1. δ′-NbN [#194]: optB88-vdW volume 11 Å³/atom; vs lab value: volume 10.55 Å³/atom (diffraction)
2. tetragonal SrHfO₃ [#99]: PBEsol lowest optical phonon at the zone centre (negative if imaginary) 29.53 cm⁻¹, mean electronic relative permittivity 4.418, long-wavelength refractive index (mean over directions) 2.102, birefringence (extraordinary less ordinary index) -0.002
3. monoclinic ordered Al₀.₅In₀.₅CuO₂ [#12]: LDA volume 12 Å³/atom
4. monoclinic ordered Hf₀.₅Ti₀.₅O₂ [#5], biaxially strained by -2% in the (001) plane: LDA theoretical smallest direct gap 2.582 eV
5. cubic Mn₂PdAu [#225]: r2SCAN+rVV10 (remark: not the ground state) volume 16 Å³/atom
6. ZrSeTe, sheet, -3% biaxial strain in its plane: PBEsol mean distance to the nearest neighbour 2.723 Å, height between the outermost atoms 3.501 Å, shortest distance from Te to its first shell of neighbours 2.891 Å, longest distance from Te to its first shell of neighbours 2.891 Å
7. orthorhombic Ba₃HfTi₂O₉ [#25], -1.6% uniaxial strain parallel to [010]: PBE volume 14 Å³/atom
8. trigonal GaAl₄BN₆ [#156]: WC (remark: doubtful: it includes the strain energy of another functional's geometry) formation energy -1.4 eV/atom
9. Cs2Pb2Cl3Br3 [Pmm2]: r2SCAN lattice constant a 5.808 Å, lattice constant b 8.176 Å, lattice constant c 8.266 Å, density 4.342 g/cm³, mean distance to the nearest neighbour 3.068 Å
10. ZnTe, at 2 GPa: PBE (remark: doubtful) static dielectric constant 11; vs lab value: ZnTe (sphalerite, F-43m) at ambient pressure: static permittivity 9.67
11. hexagonal YCd₂InO₅ [#194]: r2SCAN mean electron effective mass 0.26 m_e
12. monoclinic ordered Hf₀.₅Zr₀.₅NbO₄ [#10]: MACE-MPA-0 (machine-learned potential) (remark: without LO-TO splitting) highest zone-center phonon frequency 621 cm-1